Simulation summary

## Ba(OH)₂·3H₂O (space group Pm, #6)
HSE06 results
calculated smallest direct band-gap energy E_g,dir: 6.91 eV

## BaZnSbF (space group P4/nmm, #129)
r²SCAN+rVV10 results
magnetic moment: 0.00 Bohr magnetons per atom

## NaLaNb₂O₇ (space group I4̄m2, #119)
r²SCAN results
heat of formation: -3.06 eV/atom

## LaNi3Si3 (space group Pm-3n)
r²SCAN results
volume: 17.3 A^3/atom

## Rb2NaAu3Bi2 (space group R-3m)
r²SCAN+rVV10 results
mass per unit volume: 8.27 g/cm³
cohesive energy of the solid: 2.77 eV/atom

## CaFe₂Si₂ (space group I4/mmm, #139), double counting: fixed, kelvin: 600
PBEsol+DMFT at 600 K with a fixed double counting, paramagnetic results
charge gap of the paramagnetic DMFT solution: 0.0 eV
DMFT mass enhancement: 2.5
DMFT Sommerfeld coefficient C_el/T per formula unit: 44.1 mJ/(mol K²)
largest long-lived local moment along one axis in paramagnetic DMFT: 1.1 μB
max. local √⟨m_z²⟩ (DMFT): 2.01 μB

## BaGeB₂O₆ (space group P1, #1)
r²SCAN results
magnetic moment: 0.00 Bohr magnetons per atom

## CoCr2Br6 (space group Pnn2)
r²SCAN+U+rVV10 results
volume: 25.0 A^3/atom

## ZrSnCl₆ (space group R3̄, #148)
r²SCAN results
magnetic moment: 0.00 Bohr magnetons per atom

## Sr₃NiRhO₆ (space group R3̄c, #167)
r²SCAN+U results
mass per unit volume: 5.90 g/cm³
energy relative to competing phases: 4 meV atom⁻¹
D(E_F): 0.39 per eV per atom

## lutetium oxide hydroxide (space group Pnma, #62)
r²SCAN+D4 results
mass per unit volume: 8.56 g/cm³

## anti-CdI2-type dititanium monoxide
PBE results
volume: 12.3 A^3/atom

## MnSe (space group Cm)
r²SCAN+rVV10 results
volume: 22.6 A^3/atom
observed: MnSe (P63mc): volume 24.70 Å³/atom (diffraction)

## NiPt4Ga3 (space group Pbam)
PBE results
rigidity modulus: 47 GPa
modulus of elasticity in tension: 130 GPa

## KV3O6 (space group P1)
r²SCAN+U results
heat of formation: -2.42 eV/atom

## Cs2SnO2S (space group Cmcm)
r²SCAN+rVV10 results
volume: 24.3 A^3/atom

## Eu2MgPBr3 (space group P-3m1)
r²SCAN+rVV10 results
remark: the magnetic order is undecided
magnetic moment: 0.00 Bohr magnetons per atom

## Co₂Ni₃Al₆ (space group P4/mmm, #123)
r²SCAN results
mass per unit volume: 5.48 g/cm³
energy relative to competing phases: 19 meV atom⁻¹
cohesive energy of the solid: 4.68 eV/atom
D(E_F): 0.28 per eV per atom

## cesium palladium(IV) bromide (space group P3̄m1, #164)
optB86b-vdW results
remark: the crystal is unstable
reaction energy for loss of bromine as a solid: 0.27 eV per Br atom

## Al2Si2O7 (space group P-1)
r²SCAN results
rigidity modulus: 89.1 GPa
modulus of elasticity in tension: 224 GPa

## MgV₂Te₂Se (space group Ama2, #40), transition: Néel
r²SCAN+rVV10 fit to orders, mean field results
MFA antiferromagnetic transition temperature T_N by energy-mapping analysis: 632 K

## LiLaMgIrO₆ (space group R3, #146)
r²SCAN results
volume: 11.6 A^3/atom

## thallium gallium ditelluride (space group I4/mcm, #140)
r²SCAN+rVV10 results
heat of formation: -0.44 eV/atom

## SrCaSi₂N₄ (space group P1̄, #2)
r²SCAN results
magnetic moment: 0.00 Bohr magnetons per atom

## Cu3MnO5 (space group C2221)
r²SCAN results
magnetic moment: 0.00 Bohr magnetons per atom

## ordered Ba₀.₅Sr₀.₅O (space group I4₁/amd, #141)
HSEsol results
calculated smallest direct band-gap energy E_g,dir: 3.60 eV
mass per unit volume: 5.74 g/cm³
energy relative to competing phases: 28 meV atom⁻¹

## K₂MnPdF₆ (space group Fm3̄m, #225)
HSE06 results
calculated smallest direct band-gap energy E_g,dir: 3.05 eV
mass per unit volume: 3.83 g/cm³
energy relative to competing phases: 48 meV atom⁻¹

## Cs3I2Cl3 (space group P4/mmm)
r²SCAN results
magnetic moment: 0.00 Bohr magnetons per atom

## BiCmBr₆ (space group P2₁/m, #11)
r²SCAN+rVV10 results
remark: the magnetic order is undecided
maximum on-site magnetic moment: 6.79 μB
saturation magnetic polarisation J_s: 0.35 T
energy of the lowest non-ferromagnetic order relative to the ferromagnetic state: 0.0 meV per magnetic atom

## monoclinic dibarium titanate
r²SCANh results
calculated smallest direct band-gap energy E_g,dir: 5.75 eV
calculated energy gap including spin-orbit interaction: 5.62 eV
mass per unit volume: 5.18 g/cm³
energy relative to competing phases: -21 meV atom⁻¹
observed: density 5.3 g/cm³ (pycnometric)

## ScRh₄Al₄Si₄ (space group I4/mmm, #139)
PBE results
volume: 14.8 A^3/atom

## Lu₂YBi₃ (space group P6₃/mcm, #193)
r²SCAN results
mass per unit volume: 9.47 g/cm³
energy relative to competing phases: 33 meV atom⁻¹
cohesive energy of the solid: 4.22 eV/atom
D(E_F): 0.13 per eV per atom